formula & space group & system & theory & remark & result & measured \\
\hline
cubic ordered GaAs$_{0.25}$Sb$_{0.75}$ & P$\bar{4}$3m & - & r2SCAN meta-GGA & - & V/N 27.3 Å³ per atom & - \\
monoclinic Nb1 Ru2 Si2 Zr1 & Pm & -1% biaxial strain in the (010) plane & PET-OMat-S (machine-learned potential) & - & V/N 15.3 Å³ per atom & - \\
KFeHf2O6 & Amm2 & - & WC & not the ground state & net magnetic moment μ 0.50 μB per atom & - \\
cubic Ba1 Ca1 O6 Ti2 & Fm$\bar{3}$m & -1.5% biaxial strain in the (111) plane & DFT (PBEsol) & - & V/N 11.8 Å³ per atom & - \\
orthorhombic ordered Ti$_{0.25}$Zr$_{0.75}$N & Cmmm & - & DFT (PBE) & - & formation energy -1.72 eV atom⁻¹ & - \\
tetragonal As1 Bi1 Ca4 O1 & I4mm & - & DFT (PBE) & - & bulk modulus K 47 GPa & - \\
trigonal S2 Se1 Te3 Zn6 & P31m & - & Stillinger-Weber (force field) & without LO-TO splitting & highest phonon wavenumber at q = 0 (without LO–TO splitting) 412 1/cm & - \\
cubic Mg & Im$\bar{3}$m & - & PBE+D3(BJ) & - & V/N 21.6 Å³ per atom & Mg (P63/mmc): volume = 23.79 Å³/atom (diffraction) \\